Calculated properties

Within DFT-PBEsol, K2AgF4 in I4/mmm (-1.5% biaxial strain in the (110) plane) is found to have a density of states within about 0.2 eV of the Fermi energy of 0.407 states/eV per atom, an energy difference ΔE with respect to the unstrained lattice of 1.291 meV per atom and a mean biaxial stress (tension positive) of -0.641 GPa. NiIr2HfSi4 in No. 6 (-0.8% biaxial strain in the (010) plane) was studied in DFT-PBEsol, where its density of states within about 0.2 eV of the Fermi energy equals 0.506 states/eV per atom. A freestanding sheet of VHf2Se6 was studied in BLYP, where its density of states within about 0.2 eV of the Fermi energy equals 0.519 states/eV per atom, its spin polarization around the Fermi energy equals 82.76 % and its largest local spin magnetic moment μ_spin equals 1.233 μB. Within DFT-PBEsol, VGe2Sb in No. 160 is found to have a density of states within about 0.2 eV of the Fermi energy of 0.751 states/eV per atom and a Fermi-surface average of v_F of 2.506 10⁵ m/s. Within WC, post-perovskite CoNaF3 is found to have a density of states within about 0.2 eV of the Fermi energy of 0.968 states/eV per atom, a spin polarization around the Fermi energy of -100 % and a largest local spin magnetic moment μ_spin of 2.613 μB. As measured, CoNaF3 (Pnma) has an ordered moment of 3.4 μB (for Co, 4.2 K). Within PW91, SnIn3Cu2Au2 in No. 25 (+0.5% biaxial strain in the (001) plane) is found to have a density of states within about 0.2 eV of the Fermi energy of 0.337 states/eV per atom. PbSi3C2Ge2 in No. 156 was studied in DFT-r2SCAN, where its density of states within about 0.2 eV of the Fermi energy equals 0.157 states/eV per atom. Within DFT-PBE, CaCu5-type LaCo5 in P6/mmm (+2% biaxial strain in the (0001) plane, other dimensions held) is found to have a density of states within about 0.2 eV of the Fermi energy of 1.750 states/eV per atom, a spin polarization around the Fermi energy of -81.39 %, a largest local spin magnetic moment μ_spin of 1.547 μB and a mean biaxial stress (tension positive) of 4.777 GPa. As measured, unstrained LaCo5 (P6/mmm) has an ordered moment of 1.6 μB (for Co, 293 K, time-of-flight neutron powder diffraction). Within DFT-PBE, Pb2TiNbO6 in P4/mmm is found to have a density of states within about 0.2 eV of the Fermi energy of 0.255 states/eV per atom, a spin polarization around the Fermi energy of 2.77 % and a largest local spin magnetic moment μ_spin of 0.059 μB. Within DFT (LDA), TaPF in No. 156 (+1% uniaxial strain along [1-100]) is found to have a density of states within about 0.2 eV of the Fermi energy of 0.636 states/eV per atom, a Fermi-surface average of v_F of 3.821 10⁵ m/s, an energy difference ΔE with respect to the unstrained lattice of 0.739 meV per atom and a stress along the uniaxial loading direction (positive for tension) of 1.410 GPa. Within DFT-PBEsol, W4FeNiB4 in C2/m (+3% biaxial strain in the (100) plane) is found to have a density of states within about 0.2 eV of the Fermi energy of 0.410 states/eV per atom, an energy difference ΔE with respect to the unstrained lattice of 36.35 meV per atom and a mean biaxial stress (tension positive) of 18.36 GPa. Within WC, Ni2CoIrSi4 in No. 6 is found to have a density of states within about 0.2 eV of the Fermi energy of 0.347 states/eV per atom.